Computed values

According to PBE0, NaHF2 [R-3m] (under 2 GPa) has a calculated min. direct gap of 10.18 eV.
Experimentally, unstrained CdCl2 (R-3m) has a band gap of 6.4 eV (single crystal, near-normal-incidence reflectance). At the PBEsol+D3(BJ) level, CdCl2 (cadmium chloride) [R-3m] (+0.8% axial strain in the [11-20] direction) shows a calculated min. direct gap of 3.459 eV.
Experiment gives unstrained AlAs (F-43m) a smallest direct gap of 3.1 eV. At the GW (G₀W₀@PBE) level, zinc-blende AlAs (+0.75% axial strain in the [111] direction) shows a calculated min. direct gap of 2.647 eV.
As measured, unstrained SiC (cubic, F-43m) has a smallest direct gap of 6.0 eV (300 K). At the PBE+D3(BJ) level, 2H-SiC [P63mc] (biaxially strained by -2.25% in the (10-10) plane) shows a calculated min. direct gap of 3.881 eV.
At the HSE06@PBE level, magnesite (MgCO3) (biaxially strained by +1.6% in the (10-10) plane) shows a calculated min. direct gap of 7.646 eV.
Experimentally, unstrained BaSe (NaCl structure, Fm-3m) has a smallest direct gap of 3.66 eV (2 K, at X). At the HSE06@PBE level, rock-salt BaSe (biaxially strained by -0.5% in the (001) plane) shows a calculated min. direct gap of 2.921 eV.
According to HSE06@PBE, YGaN2 (yttrium gallium nitride) [P-4m2] (biaxially strained by +1.5% in the (110) plane) has a calculated min. direct gap of 2.886 eV.
At the PBE+D3(BJ) level, ordered Ge0.5Si0.5C [P-6m2] ([11-20]–[0001] shear strain: +2.25%) shows a calculated min. direct gap of 1.524 eV.
At the PBEsol0 level, RbLiSe (rubidium lithium selenide) [P4/nmm] (same cell size and shape as RbLiS) shows a calculated min. direct gap of 4.642 eV.
In experiments on Al0.5In0.5P (alloy, F-43m), the smallest direct gap is 2.69 eV (film, 5 K). At the GW (G₀W₀@LDA) level, InAlP2 [P-4m2] (-3.6% uniaxial strain along [100], other dimensions held) shows a calculated min. direct gap of 2.229 eV.
When Si (Fd-3m) is measured, the smallest direct gap is 3.4 eV (298 K, at Γ). According to B3PW91, lonsdaleite Si has a calculated min. direct gap of 2.261 eV.
According to GFN1-xTB (tight binding), B2NP [P3m1] (+2.4% axial strain in the [1-100] direction) has a calculated min. direct gap of 0.738 eV.
At the HSE06@PBE level, LiBC [P63/mmc] (under 3 GPa) shows a calculated min. direct gap of 1.965 eV.
In experiments on MgZn2O3 (alloy, P63mc), the band gap is 3.99 eV (film, optical transmission). According to HSE06 hybrid DFT, MgZn2O3 (magnesium zinc oxide) [I4/mmm] has a calculated min. direct gap of 4.447 eV.
When unstrained ZnS (zincblende, F-43m) is measured, the band gap is 3.66 eV (300 K). At the PBE0@PBE level, zinc-blende ZnS [F-43m] (biaxially strained by -0.8% in the (001) plane) shows a calculated min. direct gap of 4.181 eV.
Experimentally, unstrained AgInO2 (3-layer polytype, R-3m) has a smallest direct gap of 3.0 eV (powder, diffuse reflectance). At the vdW-DF-cx level, delafossite AgInO2 [R-3m] (+1% equibiaxial strain in (0001), other strain components zero) shows a calculated min. direct gap of 1.044 eV.
At the DFT (PBEsol) level, vacancy-ordered double perovskite Cs2TeCl6 [Fm-3m] shows a calculated min. direct gap of 2.769 eV.
At the r2SCAN meta-GGA level, BPSe4 [I-4] shows a calculated min. direct gap of 1.925 eV.
Experimentally, unstrained ZnO (P63mc) has a band gap of 3.37 eV (powder, 10 K, photoluminescence). According to GW (G₀W₀@PBE), wurtzite ZnO (biaxially strained by -2.25% in the (0001) plane) has a calculated min. direct gap of 2.001 eV.
In experiments on GaAs (cubic, F-43m) at ambient pressure, the band gap is 1.42 eV (direct). At the GW (G₀W₀@PBE) level, zinc-blende GaAs [F-43m] (at 4 GPa) shows a calculated min. direct gap of 1.457 eV.
According to DFT (PBEsol), Ca3NSb [Pm-3m] (same cell size and shape as Ca3NBi) has a calculated min. direct gap of 0.359 eV.
According to HSE06@PBE, CaAl2Si2-type BaMg2As2 [P-3m1] has a calculated min. direct gap of 2.252 eV.
According to HSE06@PBE, NaSbF6 [Fm-3m] (+3% [111] uniaxial strain, lateral dimensions fixed) has a calculated min. direct gap of 7.658 eV.
According to DFT (PBEsol), nitratine (NaNO3) [R-3c] has a calculated min. direct gap of 3.281 eV.